DFT results

compound  space group  case  functional  remark  result  measured
(100) FeNiB$_{2}$ surface  No. 31  4.6 Å thick film  r2SCAN  doubtful: it includes the strain energy of another functional's geometry  surface energy 3.2 J/m²  -
SnSSe  P-3m1  As substituting for Se, 1 in 8  PBE+D3(BJ)  doubtful: the moment doesn't fit the electron count, so bands are partly filled on this k-mesh  net spin moment of the cell 0.778 μB; largest spin moment on one atom 0.212 μB  -
Ba$_{2}$ZrTaO$_{6}$  No. 65  K on the Ba site, 1 in every 6 substituted  r2SCAN  -  lattice constant a 5.852 Å; lattice constant b 5.853 Å; lattice constant c 8.283 Å; mean distance from the doped site to its 12 nearest neighbours 2.958 Å; change in volume per atom -0.906 %  -
(10$\bar{1}$0) L11 PtCu surface  No. 166  6.3 Å thick film  PBEsol  -  density of states within about 0.2 eV of the Fermi level 0.857 states/eV per atom  -
Sc$_{5}$InN$_{6}$  No. 10  neutral Sc vacancy (site 2 of 3), supercell of 24 atoms  r2SCAN+D3(BJ)-ATM  doubtful: the moment doesn't fit the electron count, so bands are partly filled on this k-mesh  net spin moment of the cell 2.124 μB; largest spin moment on one atom 0.354 μB  -
(010) NiSi surface  No. 59  16.4 Å thick film  r2SCAN  -  surface energy 1.8 J/m²  -
(0001) hexagonal La$_{2}$O$_{3}$ surface  -  12.1 Å thick film  PW91  doubtful: it includes the strain energy of another functional's geometry  surface energy 0.6 J/m²  -
diamond cubic Si  No. 227  -  GFN1-xTB (tight binding)  -  shear modulus (Hill average) 46.81 GPa; Young's modulus (Hill average) 118.4 GPa; elastic constant C11 129.1 GPa; elastic constant C12 61.48 GPa; elastic constant C44 58.22 GPa; Poisson's ratio (Hill average) 0.265  shear modulus 64.1 GPa, Young's modulus 162 GPa, C11 165.7 GPa (diamond cubic, single crystal, 300 K, picosecond acoustics phonon imaging), C12 64 GPa (cubic, single crystal, 298 K), C44 80 GPa (cubic), Poisson's ratio 0.28 (diamond cubic, 300 K, (100) orientation)
Mg2TiSiO6  Cm  -  PBE  -  highest zone-centre vibration of the computed cell 877.8 cm⁻¹; energy of mixing from MgSiO3 and MgTiO3 in the C2/m structure 27.81 meV/atom; hole mass (harmonic mean over directions) 3.705 m_e  -
ordered GaSe$_{0.5}$S$_{0.5}$  -  neutral Ga-on-Se antisite in a sheet, supercell of 32 atoms  revTPSS  doubtful  net spin moment of the cell 0.500 μB; largest spin moment on one atom 0.087 μB  -
(10$\bar{1}$1) C$_{4}$Si surface  No. 166  4.8 Å thick film  PBEsol  -  surface energy 1.7 J/m²  -
BiSb$_{3}$SeTe$_{5}$  No. 160  S on the Se site, 1 in every 4 substituted  PBE+D3(BJ)  -  lattice constant a 4.256 Å; lattice constant c 59.21 Å; mean distance from the doped site to its 3 nearest neighbours 2.778 Å; change in volume per atom -0.416 %  -
(11$\bar{2}$0) PdCoO$_{2}$ delafossite surface  -  4.2 Å thick film  PBEsol  -  density of states within about 0.2 eV of the Fermi level 0.823 states/eV per atom; spin polarisation near the Fermi level -32.65 %; largest spin moment on one atom 1.530 μB  -
Hf$_{2}$Ti$_{4}$C$_{3}$N$_{3}$  No. 5  neutral Ti vacancy (site 1 of 2), relative to the pure elements, supercell of 36 atoms  r2SCAN  -  defect formation energy 5.3 eV  -
TiVCo$_{4}$Sn$_{2}$  No. 123  -  PBEsol  doubtful: the smearing may have much effect on the result  net moment 0.6 μB per atom  -
(100) Fe$_{2}$Ni$_{3}$ surface  No. 12  10.6 Å thick film  LDA  -  net moment 1.4 μB per atom  -
HfZrSi2O8  I-4m2  -  PBEsol  -  computed band gap 4.8 eV  -
TiSnS$_{4}$  No. 10  Hf on the Ti site, 1 in every 4 substituted  PBE+D3(BJ)  -  substitution energy -0.9 eV  -
1T'-TaTe$_{2}$  No. 12  -  r2SCAN+D3(BJ)  -  density of states within about 0.2 eV of the Fermi level 0.363 states/eV per atom  -
Cr$_{2}$CGe MAX phase  No. 194  neutral O interstitial, supercell of 32 atoms  PBEsol  -  density of states within about 0.4 eV of the Fermi level 0.893 states/eV per atom; net spin moment of the cell 0.055 μB; largest spin moment on one atom 0.676 μB  -
bcc Nb  -  -  optB86b-vdW  -  density of states within about 0.2 eV of the Fermi level 1.560 states/eV per atom; mean Fermi velocity 5.480 10⁵ m/s  -
K$_{2}$Li$_{8}$TaNbO$_{10}$  No. 1  -  LDA  -  hole mass (harmonic mean over directions) 2.158 m_e; energy of mixing from KLi4NbO5 and KLi4TaO5 in the P-1 structure -0.075 meV/atom  -
Ta$_{2}$Nb$_{2}$C$_{3}$  No. 8  -  r2SCAN  -  volume 12 Å³ per atom  -
InGa2N3  Cm  Cd substituting for In (site 1 of 2), 1 in 4  PBEsol  -  substitution energy 2.0 eV  -